We ran r²SCAN on triclinic copper niobate [P-1] and found that its hydrostatic pressure coefficient of the energy gap is -5.4 meV/GPa, its computed ∂E_g/∂(ln V) is 0.51 eV, its computed direct band gap deformation potential ∂E_g,dir/∂ln V is -0.04 eV, its d ln μ/d ln V of the magnetic moment μ is 0.08 and its K is 95.4 GPa.

When monoclinic Co3Ni7 [C2/m] is calculated with r²SCAN, the density is 9.21 g/cm³.

When orthorhombic Pd2RuSe2 [Ibam] is calculated with r²SCAN, the Fermi-level DOS projected onto Pd 4d orbitals (per eV per Pd atom) is 0.25, the Fermi-level DOS projected onto Ru 4d orbitals (per eV per Ru atom) is 0.73 and the Fermi-level DOS projected onto Se 4p orbitals (per eV per Se atom) is 0.18.

We ran r2SCAN shifted to the HSE06 gap on monoclinic silver dithionate [P21/c] and found that its zero-frequency electronic refractive index is 1.73, its electronic part of the relative permittivity (ε_el) is 2.99, its refractive index at 589 nm is 1.75, its birefringence Δn at long wavelengths is 0.005, its birefringence Δn at 589 nm is 0.009 and its V-number is 45.

When Pr2Pd2Pb [P4/mbm] is calculated with r²SCAN, the bare Drude plasma energy is 3.76 eV, the lowest unscreened intraband plasma energy over electric-field directions is 3.29 eV, the lowest plasmon energy is 10.36 eV, the total solar absorptance of an opaque surface is 44 %, the fraction of daylight transmitted by a 10-nm-thick film is 28 % and the bandwidth of hyperbolic dispersion is 0.00 eV.

When orthorhombic ordered Sr0.75Ca0.25S [Cmmm] is calculated with GW (G₀W₀@r2SCAN), the computed band gap is 4.38 eV.

When tetragonal Ba4Ag2Zn [I4/mmm] is calculated with r²SCAN, the volume-specific absorption cross-section σ_abs/V of a small sphere in H₂O (400–700 nm) is 32 μm²/μm³ and the volume-specific absorption cross-section σ_abs/V of a small sphere in H₂O (700–1350 nm) is 12 μm²/μm³.

We ran r²SCAN on orthorhombic Zn2TaN3 [Cmc21] and found that its mean Bader charge on zinc atoms is 1.14 e, its mean Bader charge on tantalum atoms is 2.49 e and its mean Bader charge on nitrogen atoms is -1.59 e.

We ran r²SCAN on cubic thorium monophosphide [Fm-3m] and found that its bulk modulus B is 117 GPa. Experimentally, it has a bulk modulus of 137 GPa (high-pressure X-ray diffraction).

We ran r2SCAN+U on tetragonal MnSnO4 [I-4m2] and found that its volume per atom is 12.1 A^3/atom.

We ran r²SCAN on orthorhombic V6MnRh [Amm2] and found that its bulk modulus B is 156 GPa.

We ran r2SCAN+rVV10 on monoclinic C4H3KN2O4 [C2/c] and found that its elastic stiffness constant C46 is -2.5 GPa.

When triclinic CdInGaTeSe3 [P1] is calculated with r2SCAN+rVV10, the computed min. direct gap is 1.55 eV and the computed band gap in the presence of spin-orbit coupling is 1.42 eV.

We ran r²SCAN on orthorhombic Sr3Mg3In8 [Immm] and found that its elastic stiffness constant C11 is 77.7 GPa, its elastic stiffness constant C12 is 36.2 GPa, its elastic stiffness constant C13 is 21.1 GPa, its elastic stiffness constant C22 is 62.6 GPa, its elastic stiffness constant C23 is 25.7 GPa and its elastic stiffness constant C33 is 66.6 GPa.

We ran r2SCAN+U on monoclinic Li4NiMn3(PO4)4 [Pm] and found that its volume magnetization μ_0M is 0.12 T.

When tetragonal W2Ir3Ga [P4/mmm] is calculated with r²SCAN (remark: metallic, and in good metals electrons carry most of the heat), the K/G is 1.93, the longitudinal sound velocity is 5.23 km s⁻¹, the transverse acoustic velocity is 2.89 km s⁻¹, the mean sound speed is 3.22 km s⁻¹, the θ_D is 393 K and the lower limit of lattice thermal conductivity is 1.0 W/(m K).

When cubic cobalt aluminate [Fd-3m] is calculated with r2SCAN+U, the K/G is 2.11, the longitudinal sound velocity is 8.84 km s⁻¹, the transverse acoustic velocity is 4.77 km s⁻¹, the mean sound speed is 5.32 km s⁻¹, the θ_D is 748 K and the lower limit of lattice thermal conductivity is 2.3 W/(m K).

We ran r²SCAN on rhombohedral Ni3Ge2S2 [R-3m] and found that its bulk modulus B is 90 GPa.

When K2BaPuBr8 [P2/m] is calculated with r2SCAN+U, the fully spin-polarised energy range at the top of the valence band is 0.00 eV and the opposite-spin CBM relative to the overall CBM is 1.32 eV.

When tetragonal Ni2FeGe [P4/mmm] is calculated with r²SCAN, the mean Bader charge on nickel atoms is -0.20 e, the mean Bader charge on iron atoms is 0.43 e and the mean Bader charge on germanium atoms is -0.03 e.

We ran r2SCAN+rVV10 on orthorhombic LuSeBr [Pmmn] and found that its electron effective mass m* is 0.74 m_e.

When orthorhombic BaAu2SnSe4 [Ama2] is calculated with r2SCAN+rVV10, the formation energy per atom is -0.73 eV atom⁻¹.

When triclinic C2H6N8O4 [P-1] is calculated with r2SCAN+rVV10, the convex hull distance ΔE_hull is 570 meV atom⁻¹, the cohesion energy is 4.03 eV atom⁻¹ and the density is 1.75 g/cm³.

We ran r²SCAN on orthorhombic LaMg2GeN [Cmcm] and found that its magnitude of the Mg quadrupole coupling constant is 9.76 MHz, its highest Mg NQR frequency is 2.91 MHz, its V_zz(Ge) is 2.86 ×10²¹ V/m², its asymmetry parameter of the electric field gradient at Ge is 0.57, its magnitude of the Ge quadrupole coupling constant is 13.5 MHz and its highest Ge NQR frequency is 2.20 MHz.